First-principles data

## TlPuWO6 [Imma, No. 74]
r2SCAN+U results
energy above the ground-state hull: 144 meV per atom
mass density: 7.91 g/cm3

## lutetium vanadate [Cmcm, No. 63]
r²SCAN results
single-crystal elastic constant C11: 198 GPa
single-crystal elastic constant C12: 56.7 GPa
single-crystal elastic constant C13: 79.0 GPa
single-crystal elastic constant C22: 88.8 GPa
single-crystal elastic constant C23: 40.3 GPa
single-crystal elastic constant C33: 153 GPa

## Ba2Ca2P2O [I4/mmm]
r2SCAN+rVV10 results
me*: 0.28 m₀

## scheelite-type europium(III) vanadate
r²SCAN results
pressure coefficient of the band gap dE_g/dP: 28.7 meV/GPa
calculated hydrostatic deformation potential of the gap (dE_g/dlnV): -3.96 eV
calculated derivative of the smallest direct gap with respect to ln V: -3.60 eV
volume scaling exponent of the magnetic moment: 0.19
bulk modulus under hydrostatic loading: 138 GPa
experiment: bulk modulus = 135 GPa (powder, high-pressure XRD in methanol-ethanol-water)

## Hf3Ti4Sn2 [C2/m, No. 12]
r²SCAN results
bulk resistivity times mean free path along the axis where the product is largest: 66.9 ×10⁻¹⁶ Ω m²

## Ba6Zn2Al [Immm, No. 71]
r²SCAN results
first-neighbor distance r(Zn–Zn): 2.47 Å
minimum barium–zinc bond distance d_min: 3.46 Å
minimum barium–aluminum bond distance d_min: 3.62 Å

## Hf2ZnGa [Amm2, No. 38]
r²SCAN results
reflectance at 450 nm: 37 %
reflectance at 550 nm: 42 %
reflectance at 633 nm: 45 %
reflectance at 650 nm: 46 %

## Pd4Pt3P2 [P-1, No. 2]
r²SCAN results
width of the hyperbolic region: 0.00 eV
mean interband ε″ (800–2500 nm): 44

## K2UTcO6 [Fm-3m, No. 225]
r2SCAN shifted to the HSE06 gap results
zero-frequency electronic refractive index: 2.40
high-frequency relative permittivity: 5.75
refractive index at a wavelength of 589 nm: 2.63
threshold energy for direct absorption of 1 per micrometer: 2.54 eV
calculated E_onset − Eg: 0.70 eV
threshold energy for direct absorption of 10 per micrometer: 2.93 eV

## Fr2Rb3AtO6 [C2/m, No. 12]
r²SCAN results
average Fr Bader charge: 0.85 e
average Rb Bader charge: 0.84 e
average At Bader charge: 3.21 e
average O Bader charge: -1.24 e

## Sc2HfCo5B2 [P4/mbm, No. 127]
r²SCAN results
plasma frequency: 2.50 eV
root-mean-square Fermi velocity: 3.70 ×10⁵ m/s
figure of merit ρ0λ: 31.5 ×10⁻¹⁶ Ω m²
minimum plasma frequency: 1.40 eV
largest intraband plasma frequency: 3.86 eV
resistivity–mean free path product along the best axis: 14.4 ×10⁻¹⁶ Ω m²

## La5Al2Bi [I4/mcm]
r²SCAN results
B0: 44 GPa

## AgAu3Al2 [C2/m, No. 12]
r²SCAN results
per-atom electron population of the occupied Ag(4d) states: 9.8
EF-referenced center of mass of the occupied Ag 4d partial DOS: -4.91 eV
per-atom electron population of the occupied Au(5d) states: 9.7
EF-referenced center of mass of the occupied Au 5d partial DOS: -5.18 eV
per-atom electron population of the occupied Al(3p) states: 2.4
EF-referenced center of mass of the occupied Al 3p partial DOS: -4.35 eV

## Sc3PtGaAl2Ge2 [Amm2]
r²SCAN results
per-atom electron population of the occupied Ge(4p) states: 3.2
EF-referenced center of mass of the occupied Ge 4p partial DOS: -3.62 eV

## FeCu2Al3 [Cmmm, No. 65]
r²SCAN results
formation energy: -0.24 eV/atom

## PbAlIO6 [P312]
r²SCAN results
calculated minimum vertical band gap in the presence of SOC: 2.59 eV

## In3(PO4)2 [I-43d]
r²SCAN results
per-atom electron population of the occupied In(5s) states: 0.9
normalized first moment of the occupied In 5s projected density of states about the VBM: -3.83 eV
per-atom electron population of the occupied In(5p) states: 1.0
normalized first moment of the occupied In 5p projected density of states about the VBM: -3.46 eV
per-atom electron population of the occupied P(3p) states: 1.0
normalized first moment of the occupied P 3p projected density of states about the VBM: -5.69 eV

## Ag3GeI2F6 [C2/m, No. 12]
r²SCAN results
bulk resistivity times mean free path along the axis where the product is largest: 78.2 ×10⁻¹⁶ Ω m²

## UPuFeIr [F-43m, No. 216]
r²SCAN results
reflectance at 450 nm: 58 %
reflectance at 550 nm: 68 %
reflectance at 633 nm: 68 %
reflectance at 650 nm: 68 %

## Mn3Fe2O8 [C2/m, No. 12]
r2SCAN+U shifted to the HSE06 gap results
calculated E_onset − Eg: 0.12 eV
threshold energy for direct absorption of 10 per micrometer: 1.21 eV
direct absorption coefficient at 589 nm: 13 per μm
ideal solar cell efficiency for a 0.5 μm thick absorber with direct absorption only: 27.6 %

## Ti3GaN [P4/mbm]
r²SCAN results
optical absorption per unit volume of a small spherical particle in water between 400 and 700 nm: 14 μm²/μm³
optical absorption per unit volume of a small spherical particle in water between 700 and 1350 nm: 4.9 μm²/μm³

## GaAl2 [Fddd, No. 70]
r²SCAN results
per-atom electron population of the occupied Ga(4s) states: 1.2
EF-referenced center of mass of the occupied Ga 4s partial DOS: -5.74 eV
per-atom electron population of the occupied Ga(4p) states: 2.1
EF-referenced center of mass of the occupied Ga 4p partial DOS: -4.32 eV
per-atom electron population of the occupied Al(3p) states: 1.9
EF-referenced center of mass of the occupied Al 3p partial DOS: -4.65 eV

## Hf3Ni2Ir [Cmmm, No. 65]
r²SCAN results
DOS(EF): 0.63 per eV per atom

## ScFe4In [F-43m, No. 216]
r²SCAN results
formation energy: -0.10 eV/atom

## Mg3AgBi [P2_1/m, No. 11]
r²SCAN results
remark: metallic, and in good metals electrons carry most of the heat
bulk modulus divided by modulus of rigidity: 2.63
longitudinal speed of sound: 3.50 km s⁻¹
shear wave velocity: 1.76 km s⁻¹
mean sound speed: 1.97 km s⁻¹
Debye temperature TD: 205 K
κL,min: 0.48 W m-1 K-1

## AgBi2IrO6 [R3, No. 146]
r²SCAN results
interband contribution to ε2 at 3 eV: 2.7
interband contribution to ε2 at 5 eV: 4.4

## La6Ag5Al [Cmmm]
r²SCAN results
calculated band gap Eg: 0.00 eV

## Mg5NiPd2In2 [P4/mbm, No. 127]
r²SCAN results
bulk resistivity times mean free path along the axis where the product is largest: 15.6 ×10⁻¹⁶ Ω m²

## CeAc2NiO6 [C2/m, No. 12]
r2SCAN+U results
minimum nickel–oxygen bond distance d_min: 2.07 Å
minimum cerium–oxygen bond distance d_min: 2.22 Å
minimum actinium–oxygen bond distance d_min: 2.50 Å

## Co2PdPt3 [P4/mmm, No. 123]
r²SCAN results
B0: 230 GPa

## LaNiAl11 [C2/m]
r²SCAN results
La 5d projected DOS at the Fermi level (states/eV per La atom): 0.64
La 4f projected DOS at the Fermi level (states/eV per La atom): 0.19
Ni 3d projected DOS at the Fermi level (states/eV per Ni atom): 0.48
Al 3p projected DOS at the Fermi level (states/eV per Al atom): 0.25

## Ti3Zn2O [P4_132, No. 213]
r²SCAN results
electric field gradient (EFG) Vzz at titanium nuclei: 3.20 ×10²¹ V/m²
EFG asymmetry (Ti): 0.90
magnitude of CQ(Ti): 19.1 MHz
highest zero-field quadrupole resonance frequency of the Ti nuclei: 3.74 MHz
electric field gradient (EFG) Vzz at zinc nuclei: -2.87 ×10²¹ V/m²
EFG asymmetry (Zn): 0.00